Calculated properties

Mo2STe3 (#156), (0001) plane strained biaxially by -2% by LDA => hole effective mass m_h* harmonically averaged over directions 1.565 m_0
AgCuSe (P4/nmm) by PET-OMAD-S (machine-learned potential) (remark: without LO-TO splitting) => highest Γ-point phonon frequency 188 cm^-1
CuRu2Ti (#123) by WC => near-Fermi-level density of states (DOS, window half-width ≈ 0.2 eV) 1.138 states/eV per atom, avg. Fermi velocity v_F 3.306 10⁵ m/s
MnO2 (I41/amd) by GGA-PBEsol (remark: not the ground state; doubtful) => near-Fermi-level density of states (DOS, window half-width ≈ 0.2 eV) 0.173 states/eV per atom, spin polarisation near the Fermi level 91.55 %
Zn2ScSe3F (#187) by PET-MAD-S 1.6 (machine-learned potential) => stiffness matrix element C44 8.25 GPa, isotropic Poisson ratio (VRH) 0.393
In4Te2SeS (P3m1) by PBE+D3(BJ) => enthalpy of formation -0.38 eV per atom
VTiGe2 (#166) by r²SCAN => near-Fermi-level density of states (DOS, window half-width ≈ 0.2 eV) 0.767 states/eV per atom, avg. Fermi velocity v_F 2.580 10⁵ m/s
CoIr2Ru3 (#164), uniaxial strain ∥ [0001]: +1.5% by PW91 => net spin moment 0.24 μB per atom
CuI (P4/nmm) by vdW-DF-cx (remark: doubtful: it includes the strain energy of another functional's geometry) => energy relative to zinc blende -9.52 meV atom⁻¹
ZrBaO2Cl2 (#99), P = 4 GPa by GGA-PBEsol => lattice parameter a 3.773 Å, unit cell dimension c 7.230 Å, density 5.347 g/cm^3, average distance from each atom to its closest neighbor 2.468 Å, shortest Zr–neighbor distance in the first coordination shell 2.072 Å, maximum distance from Zr to its first-shell neighbors 2.072 Å
Cu3Li (#139), (110) plane strained biaxially by -1% by GGA-PBE => lattice parameter a 3.646 Å, unit cell dimension c 7.273 Å, density 6.788 g/cm^3, average distance from each atom to its closest neighbor 2.555 Å, shortest Cu–neighbor distance in the first coordination shell 2.555 Å, maximum distance from Cu to its first-shell neighbors 2.602 Å
BiSbSeTe2 (C2/m), C2/m order with 67% unlike pairs by PET-OMat-S+D3(BJ) (machine-learned potential) => E_rel (reference: C2/m ordering, 56% unlike pairs) 0.923 meV atom⁻¹
HfSrO3 (#160) by GW (G0W0 from PBE) => computed band-gap energy 5.50 eV [measured: HfSrO3 (cubic perovskite, Pm-3m): band gap = 6.1 eV]
Zr2NbScH6 (#38), P = 1.5 GPa by rVV10 => lattice parameter a 5.736 Å, lattice parameter b 2.989 Å, unit cell dimension c 12.02 Å, density 5.261 g/cm^3, average distance from each atom to its closest neighbor 1.982 Å
NiMoSiGe (#25) by GGA-PBE => density 7.784 g/cm^3, average distance from each atom to its closest neighbor 2.552 Å, lattice parameter a 3.221 Å, lattice parameter b 3.971 Å, unit cell dimension c 12.77 Å, ⟨d⟩ from the Ni site to its 14 NNs 2.776 Å
CaAl2Si2-type Cd2BaAs2 by GGA-PBE (remark: doubtful: the gap is so narrow that the bands may be crossed or inverted) => computed band-gap energy 0.14 eV [measured: band gap = 0.73 eV (powder, photoluminescence)]
CuNiV (#44), uniaxial strain ∥ [001]: +1.5% by LDA => mean atomic volume 11.1 A^3/atom
Si3Sb4 (#220) by WC (remark: doubtful: it includes the strain energy of another functional's geometry) => enthalpy of formation 0.33 eV per atom
AlSb (F-43m) by HSEsol => computed band-gap energy 1.80 eV [measured: band gap = 1.62 eV (cubic, 298 K)]
NiH (#131) by PET-OMAD-S (machine-learned potential) => mean atomic volume 6.8 A^3/atom
cubic LuH2, (110) plane strained biaxially by +1.5% by vdW-DF-cx => lowest Γ-point phonon frequency excluding acoustic modes (imaginary reported as negative) 921.6 cm^-1
β-SrBr2 (Fm-3m) by GGA-PBE => isotropic Poisson ratio (VRH) 0.341, v_L (polycrystal) 3.211 km/s, shear sound speed (polycrystalline) 1.576 km/s, θ_D from elastic constants 161.9 K
Al5B2N7 (#160) by GGA-PBEsol => hole effective mass m_h* harmonically averaged over directions 0.819 m_0
BaSi (Cmcm) by GGA-PBEsol (remark: without LO-TO splitting) => highest Γ-point phonon frequency 344 cm^-1